First-principles data

## AgCuSiSSe2 in P2_1, no. 4
GGA-PBEsol results
volume: 20.8 Å³ per atom

## Hg5SnSeTe5 in Pm, no. 6
r²SCAN results
volume: 29.1 Å³ per atom

## Pd20AgAu3 in I4/mmm
r²SCAN results
volume: 15.3 Å³ per atom

## Fe3Ta2Zr in P4/mmm, no. 123, in the ferromagnetic phase
GGA-PBEsol results
volume: 14.4 Å³ per atom

## Ti3Sc3P2As3Sb in Cm, no. 8
HSE12s results
volume: 18.6 Å³ per atom

## SnPbTe2 in C2/m, no. 12
GGA-PBEsol results
volume: 32.0 Å³ per atom

## AlIn4P3Sb2 in I-4m2, no. 119
GGA-PBEsol results
volume: 27.9 Å³ per atom

## Zn2Hg2MgTe5 in C222_1, no. 20
HSE results
volume: 32.4 Å³ per atom

## C10H6Ga2F4N4 in C2/m
r²SCAN+rVV10 results
volume: 11.5 Å³ per atom

## wurtzite zinc(II) selenide in P6_3mc, no. 186, +1.5% axial strain in the [11-20] direction
HSE results
volume: 23.3 Å³ per atom
experimental value: unstrained ZnSe (P63mc): volume 22.39 Å³/atom (diffraction)

## CeLi3Sb2 in P-3m1, no. 164
MACE-MPA-0 (machine-learned potential) results
volume: 22.4 Å³ per atom

## Nb8Mn in I4/mmm
GFN1-xTB (tight binding) results
volume: 18.0 Å³ per atom

## selenium disulfide in R-3m, no. 166
r²SCAN+D3(BJ) results
volume: 21.3 Å³ per atom

## titanium monocarbide in P6_3/mmc, no. 194, external pressure of 2 GPa
rMS-RPBEl results
volume: 10.8 Å³ per atom
experimental value: TiC (Fm-3m) at ambient pressure: volume 10.13 Å³/atom (diffraction)

## PdV2 in Cmmm, no. 65
MEAM (force field) results
remark: doubtful: it relaxed to a cell whose proportions differ from the given one's by over 8%
volume: 14.4 Å³ per atom

## Al2Tl4Ca3 in C2/m, no. 12
GGA-PBEsol results
volume: 25.5 Å³ per atom